r2SCAN predicts that Zr₆IrZn₃ (P2₁/m) has a total DOS at the Fermi energy calculated with SOC of 0.73 per eV per atom and an atomisation energy per atom including spin-orbit effects of 4.77 eV per atom.
r2SCAN predicts that MgPd₆Cu₂ (P3̄m1) has a volume of 14 A^3/atom.
r2SCAN gives ZnTeO₃ (zinc tellurite) (Pnma) a volume of 14 A^3/atom. In experiments on ZnTeO3 (Pbca), the volume is 14.46 Å³/atom (diffraction).
r2SCAN gives Zr(AsO4)F (C2/m) a me* of 1.80 m_0.
r²SCAN+rVV10 gives C₁₂H₂₄N₃O₁₂Tb (R3) a formation energy of -0.8 eV per atom.
r²SCAN+rVV10 predicts that RbLiZnBr₄ (P2₁/m) has a volume of 30 A^3/atom.
r²SCAN+rVV10 shifted to the HSE06 gap predicts that BaSbO₂I (Cmcm) has a RI at 589 nm (along a) of 2.16, a real part of the refractive index for E ∥ b at 589 nm of 2.11 and a nc(589 nm) of 2.21.
r2SCAN gives Y5GaS4 (I4/m) a C11 of 186 GPa, a C12 of 41.8 GPa, a C13 of 25.4 GPa, a C33 of 212 GPa, a C44 of 40.3 GPa and a C66 of 56.3 GPa.
r2SCAN predicts that ScHf₂Ni₃ (P4/mmm) has a resistivity × MFP, worst axis of 25.2 ×10⁻¹⁶ Ω m².
r2SCAN predicts that Rh₂Pt (P3̄m1) has a lightness (L*) of 92, an a* of -1, a CIE b* of 3 and a C* (CIELAB color) of 3.
r²SCAN+rVV10 gives C7H6N4NiS2 (P21/c) a volume of 13 A^3/atom.
r2SCAN predicts that Ca₂Zn₄Ga₃Si (P4̄m2) has a Drude plasma energy ħΩ_p of 5.44 eV, an rms Fermi velocity ⟨v_F²⟩^(1/2) of 8.00 ×10⁵ m/s, a figure of merit ρ0λ of 14.0 ×10⁻¹⁶ Ω m², a minimum plasma energy ħω_p of 4.14 eV, a largest principal plasma frequency of 5.98 eV and a ρλ product along the best axis of 12.0 ×10⁻¹⁶ Ω m².